We ran GGA-PBE on Ga3AlO6 (Cm) (+0.75% uniaxial strain along [001]) and found that its a is 12.33 angstrom, its unit cell dimension b is 3.057 angstrom, its lattice parameter c is 5.869 angstrom, its calculated density is 5.132 g/cm3, its mean nearest-neighbour distance is 1.855 angstrom and its shortest Ga–X distance (X in the first shell) is 1.844 angstrom. We ran GGA-PBE on YInB2N4 (Cm) and found that its a is 12.49 angstrom, its unit cell dimension b is 2.880 angstrom, its lattice parameter c is 6.498 angstrom, its calculated density is 4.547 g/cm3, its mean nearest-neighbour distance is 1.685 angstrom and its interaxial angle β in the conventional cell is 118.4 degrees. We ran PBE+D3(BJ) on SnS<sub>2</sub> (Fd-3m, #227) and found that its a is 10.35 angstrom, its calculated density is 4.381 g/cm3, its mean nearest-neighbour distance is 2.580 angstrom and its minimum pair distance r<sub>min</sub> around Sn sites is 2.580 angstrom. Experimentally, SnS2 (α) has a density of 4.5 g/cm³. When WMoSe<sub>4</sub> (P-3m1, #164) is calculated with PBE+D3(BJ), the a is 3.279 angstrom, the lattice parameter c is 25.52 angstrom, the calculated density is 8.325 g/cm3 and the mean nearest-neighbour distance is 2.532 angstrom. When Cr2AlBi (P21) (+1% biaxial strain in the (001) plane) is calculated with DFT-LDA, the a is 4.970 angstrom, the unit cell dimension b is 5.105 angstrom, the lattice parameter c is 4.899 angstrom, the calculated density is 9.084 g/cm3, the mean nearest-neighbour distance is 2.529 angstrom and the shortest Bi–X distance (X in the first shell) is 2.588 angstrom. When Ti<sub>3</sub>Hf<sub>2</sub>C<sub>2</sub>N<sub>3</sub> (Cm, #8) (-4.5% biaxial strain in the (010) plane) is calculated with GGA-PBEsol, the a is 9.759 angstrom, the unit cell dimension b is 3.177 angstrom, the lattice parameter c is 7.243 angstrom, the calculated density is 9.577 g/cm3, the mean nearest-neighbour distance is 2.083 angstrom and the shortest N–X distance (X in the first shell) is 2.064 angstrom. When CaMnGeO<sub>5</sub> (C2/c, #15) is calculated with PBE+U, the a is 6.663 angstrom, the unit cell dimension b is 8.859 angstrom, the lattice parameter c is 7.111 angstrom and the interaxial angle β in the conventional cell is 114.4 degrees. When Sn<sub>2</sub>Si<sub>3</sub>Ge<sub>5</sub> (R3m, #160) (-1.5% biaxial strain in the (11-20) plane) is calculated with GGA-PBE, the a is 4.091 angstrom, the lattice parameter c is 50.02 angstrom, the calculated density is 4.652 g/cm3, the mean nearest-neighbour distance is 2.461 angstrom, the shortest Si–X distance (X in the first shell) is 2.389 angstrom and the longest Si–X distance (X = first-shell neighbor) is 2.492 angstrom. We ran GGA-PBEsol on Ti<sub>3</sub>VO<sub>8</sub> (C2/m, #12) and found that its a is 9.141 angstrom, its unit cell dimension b is 5.822 angstrom, its lattice parameter c is 4.567 angstrom, its calculated density is 4.407 g/cm3, its mean nearest-neighbour distance is 1.919 angstrom and its interaxial angle β in the conventional cell is 90.28 degrees. When NbMnSi (P-62m, #189) is calculated with GGA-PBEsol, the a is 6.367 angstrom, the lattice parameter c is 3.434 angstrom, the calculated density is 7.271 g/cm3 and the mean nearest-neighbour distance is 2.436 angstrom. When NbMnSi (P-62m) is measured, a = 6.416, c = 3.553 Å (diffraction). We ran r²SCAN on Pd<sub>6</sub>GeBi (R-3m, #166) (-1.5% biaxial strain in the (0001) plane) and found that its a is 4.441 angstrom, its lattice parameter c is 22.45 angstrom, its calculated density is 11.95 g/cm3, its mean nearest-neighbour distance is 2.636 angstrom, its shortest Bi–X distance (X in the first shell) is 2.826 angstrom and its longest Bi–X distance (X = first-shell neighbor) is 3.129 angstrom. We ran GGA-PBE on LiBe<sub>2</sub>PbGe (P4/nmm, #129) and found that its a is 3.914 angstrom, its lattice parameter c is 11.12 angstrom, its calculated density is 5.946 g/cm3 and its mean nearest-neighbour distance is 2.561 angstrom. When NiAuSn6Bi2 (C2) (-1.5% biaxial strain in the (010) plane) is calculated with GGA-PBEsol, the a is 6.388 angstrom, the unit cell dimension b is 11.92 angstrom, the lattice parameter c is 6.369 angstrom, the calculated density is 9.493 g/cm3, the mean nearest-neighbour distance is 2.726 angstrom and the shortest Ni–X distance (X in the first shell) is 2.650 angstrom. We ran PBE+D3(BJ) on AuAlSSe (P3m1, #156) and found that its a is 4.045 angstrom, its lattice parameter c is 6.572 angstrom, its calculated density is 5.973 g/cm3 and its mean nearest-neighbour distance is 2.338 angstrom. We ran GGA-PBE on HfZrO4 (P-4m2) (+2% biaxial strain in the (001) plane) and found that its a is 3.678 angstrom, its lattice parameter c is 5.217 angstrom, its calculated density is 7.854 g/cm3, its mean nearest-neighbour distance is 2.091 angstrom, its shortest Hf–X distance (X in the first shell) is 2.086 angstrom and its longest Hf–X distance (X = first-shell neighbor) is 2.086 angstrom. When Sr<sub>3</sub>CaNi<sub>2</sub>O<sub>6</sub> (Cm, #8) is calculated with PBE+U, the a is 13.20 angstrom, the unit cell dimension b is 3.876 angstrom, the lattice parameter c is 7.002 angstrom and the interaxial angle β in the conventional cell is 105.4 degrees. When RbCdNiF<sub>6</sub> (Imma, #74) is calculated with PBE+U, the a is 7.372 angstrom, the unit cell dimension b is 7.619 angstrom and the lattice parameter c is 9.892 angstrom. When Fe<sub>2</sub>CoPd (Pmmm, #47) (-1.5% biaxial strain in the (010) plane) is calculated with GGA-PBEsol, the a is 2.673 angstrom, the unit cell dimension b is 5.793 angstrom, the lattice parameter c is 9.355 angstrom, the calculated density is 9.529 g/cm3, the mean nearest-neighbour distance is 2.441 angstrom and the shortest Co–X distance (X in the first shell) is 2.441 angstrom. When NaCl-type ScS is calculated with r²SCAN, the a is 5.217 angstrom, the calculated density is 3.602 g/cm3, the mean nearest-neighbour distance is 2.609 angstrom, the shortest S–X distance (X in the first shell) is 2.609 angstrom and the longest S–X distance (X = first-shell neighbor) is 2.609 angstrom. When it is measured, a = 5.192 Å (NaCl type) and the density is 3.59 g/cm³ (pycnometry). When ZrMoCS (P-6m2, #187) (P-6m2 order with 100% unlike pairs) is calculated with GGA-PBEsol, the a is 3.301 angstrom, the lattice parameter c is 11.63 angstrom, the calculated density is 6.998 g/cm3 and the mean nearest-neighbour distance is 2.295 angstrom. When In4GaAs3Sb2 (Cm) (-1.6% biaxial strain in the (010) plane) is calculated with GGA-PBEsol, the a is 14.27 angstrom, the unit cell dimension b is 4.423 angstrom, the lattice parameter c is 10.51 angstrom, the calculated density is 5.742 g/cm3, the mean nearest-neighbour distance is 2.591 angstrom and the shortest Sb–X distance (X in the first shell) is 2.624 angstrom. We ran GGA-PBEsol on Sr<sub>2</sub>ZrTiO<sub>6</sub> (P4/mmm, #123) and found that its a is 4.036 angstrom, its lattice parameter c is 8.002 angstrom, its calculated density is 5.228 g/cm3, its mean nearest-neighbour distance is 2.134 angstrom, its shortest Ti–X distance (X in the first shell) is 1.907 angstrom and its longest Ti–X distance (X = first-shell neighbor) is 2.018 angstrom. We ran GGA-PBEsol on NbNiAl<sub>2</sub> (I-4m2, #119) and found that its a is 3.773 angstrom, its lattice parameter c is 8.095 angstrom, its calculated density is 5.923 g/cm3, its mean nearest-neighbour distance is 2.668 angstrom, its shortest Ni–X distance (X in the first shell) is 2.668 angstrom and its longest Ni–X distance (X = first-shell neighbor) is 2.767 angstrom. We ran r²SCAN on BaPCl (Cc, #9) (-1% biaxial strain in the (001) plane) and found that its a is 9.355 angstrom, its unit cell dimension b is 4.790 angstrom, its lattice parameter c is 9.330 angstrom, its calculated density is 3.656 g/cm3, its mean nearest-neighbour distance is 2.560 angstrom and its shortest Cl–X distance (X in the first shell) is 2.248 angstrom. When AuIn (Cm, #8) is calculated with GGA-PBEsol, the a is 11.84 angstrom, the unit cell dimension b is 3.362 angstrom, the lattice parameter c is 7.106 angstrom, the calculated density is 12.49 g/cm3, the mean nearest-neighbour distance is 2.811 angstrom and the interaxial angle β in the conventional cell is 118.4 degrees. When HfZr<sub>3</sub>O<sub>8</sub> (Pmm2, #25) (-2.4% uniaxial strain along [010]) is calculated with GGA-PBEsol, the a is 3.631 angstrom, the unit cell dimension b is 6.984 angstrom, the lattice parameter c is 5.178 angstrom, the calculated density is 7.338 g/cm3, the mean nearest-neighbour distance is 2.061 angstrom and the shortest O–X distance (X in the first shell) is 2.043 angstrom. We ran GGA-PBE on MnP-type PtGe (Pnma, #62) and found that its a is 5.823 angstrom, its unit cell dimension b is 3.743 angstrom, its lattice parameter c is 6.181 angstrom, its calculated density is 13.20 g/cm3, its mean nearest-neighbour distance is 2.510 angstrom and its shortest Pt–X distance (X in the first shell) is 2.510 angstrom. Experimentally, it has a = 5.719, b = 3.697, c = 6.084 Å (diffraction, on the paper's own axes). When Sn<sub>3</sub>SiS<sub>8</sub> (R-3m, #166) is calculated with DFT-LDA, the a is 7.261 angstrom, the lattice parameter c is 16.75 angstrom, the calculated density is 4.172 g/cm3 and the mean nearest-neighbour distance is 2.421 angstrom. We ran GGA-PBEsol on CoNi<sub>2</sub>Cu (P2/m, #10) and found that its a is 4.299 angstrom, its unit cell dimension b is 2.440 angstrom, its lattice parameter c is 4.320 angstrom, its calculated density is 9.389 g/cm3, its mean nearest-neighbour distance is 2.440 angstrom and its interaxial angle β in the conventional cell is 110.6 degrees. When PbGeP<sub>2</sub> (P3m1, #156) (-2.4% biaxial strain in the (0001) plane) is calculated with r²SCAN+D3(BJ), the a is 3.709 angstrom, the lattice parameter c is 8.748 angstrom, the calculated density is 5.445 g/cm3, the mean nearest-neighbour distance is 2.387 angstrom, the shortest P–X distance (X in the first shell) is 2.284 angstrom and the longest P–X distance (X = first-shell neighbor) is 2.369 angstrom. We ran GGA-PBEsol on HgZnSSe (Pmm2, #25) and found that its a is 4.010 angstrom, its unit cell dimension b is 4.065 angstrom, its lattice parameter c is 5.810 angstrom, its calculated density is 6.610 g/cm3 and its mean nearest-neighbour distance is 2.422 angstrom. When Zr<sub>2</sub>Rh<sub>2</sub>BiSb (R3m, #160) (+1% uniaxial strain along [0001]) is calculated with GGA-PBE, the a is 4.497 angstrom, the lattice parameter c is 22.38 angstrom, the calculated density is 9.141 g/cm3, the mean nearest-neighbour distance is 2.741 angstrom, the shortest Bi–X distance (X in the first shell) is 2.786 angstrom and the longest Bi–X distance (X = first-shell neighbor) is 2.824 angstrom.